DFT results

KTiIO6 [P312, No. 149] was studied in DFT-r2SCAN, where its V/N equals 15.2 Å3/atom.
Within r2SCAN+rVV10, Na2ZnGe3 [Cm] is found to have a V/N of 19.8 Å3/atom.
LiSc2O3 [Immm, No. 71] was studied in r2SCAN+rVV10, where its V/N equals 10.2 Å3/atom.
Sc3SbTe3 [P2_1/m, No. 11] was studied in r2SCAN+rVV10, where its V/N equals 28.6 Å3/atom.
Within optB86b-vdW, SbSiTe3 [R-3, No. 148] is found to have a V/N of 32.1 Å3/atom.
Within DFT-HSE06, Cu2MgSiTe3S [Cm] is found to have a V/N of 25.4 Å3/atom.
TmCuS2 [Pnma, No. 62] was studied in r2SCAN+rVV10, where its V/N equals 19.7 Å3/atom. In the lab, it shows a volume of 20.40 Å³/atom (diffraction).
Within DFT-r2SCAN, ScPd4Cd3 [I4/mmm, No. 139] is found to have a V/N of 17.0 Å3/atom.
Ba24Cr7O44(SeO4) [Cm, No. 8] was studied in DFT-r2SCAN, where its V/N equals 20.3 Å3/atom.
V6Fe7 [R-3m, No. 166] was studied in DFT-r2SCAN, where its V/N equals 12.3 Å3/atom.
rubidium-intercalated graphite (RbC8) was studied in DFT-r2SCAN, where its V/N equals 13.3 Å3/atom.
Al2SeS2 [I4_1md, No. 109] was studied in r2SCAN+rVV10, where its V/N equals 24.0 Å3/atom.
AgBiW2O8 [C2/m, No. 12] was studied in DFT-HSE06, where its V/N equals 13.7 Å3/atom.
Mg18Hg17SnS36 [C2, No. 5] was studied in r2SCANh, where its V/N equals 24.3 Å3/atom.
Mg5Ag3 [I4/mcm, No. 140] was studied in DFT-r2SCAN, where its V/N equals 19.2 Å3/atom.
Within rev-vdW-DF2, SrGa8Ge3Br32 [C2/m, No. 12] is found to have a V/N of 33.6 Å3/atom.
Within DFT-r2SCAN, TmAu4 [I4/m, No. 87] is found to have a V/N of 18.6 Å3/atom.
Ta3V7Si6 [P-62m, No. 189] was studied in DFT-r2SCAN, where its V/N equals 13.9 Å3/atom.
Nb7Zn6 [R-3m] was studied in DFT-r2SCAN, where its V/N equals 15.9 Å3/atom.
SnSe2S [P21/m] was studied in r2SCAN+rVV10, where its V/N equals 26.0 Å3/atom.
LiAu3Ga3 [R-3, No. 148] was studied in DFT-r2SCAN, where its V/N equals 18.2 Å3/atom.
K3SbSe4 [R3c, No. 161] was studied in r2SCAN+rVV10, where its V/N equals 31.4 Å3/atom. As measured, it has a volume of 31.74 Å³/atom (diffraction).
Within DFT-r2SCAN, ScCo2GeC [Cmcm, No. 63] is found to have a V/N of 12.5 Å3/atom.
Within DFT (LDA), D8m W5Si3 is found to have a V/N of 13.9 Å3/atom.
Within DFT-r2SCAN, Ti7Nb8FeC16 [P-1, No. 2] is found to have a V/N of 10.7 Å3/atom.
Within DFT-r2SCAN, Ti15ReN8 [Imm2] is found to have a V/N of 12.2 Å3/atom.
Nb2Pd3Se8 [Pbam, No. 55] was studied in DFT-r2SCAN, where its V/N equals 23.4 Å3/atom.
Within DFT-r2SCAN, Ba3CeCr2O9 [P-3m1, No. 164] is found to have a V/N of 13.5 Å3/atom.
Ti6ZnGa [P-6m2, No. 187] was studied in DFT-r2SCAN, where its V/N equals 16.2 Å3/atom.
Ti5GeN4 [P6_3/mmc, No. 194] was studied in DFT-r2SCAN, where its V/N equals 10.8 Å3/atom.
Within DFT-HSE06, ScMoO4 [P-1, No. 2] (ISPIN = 1) is found to have a V/N of 11.4 Å3/atom.
Within DFT-HSE06, GaSb3O6 [Cmc2_1, No. 36] is found to have a V/N of 16.8 Å3/atom.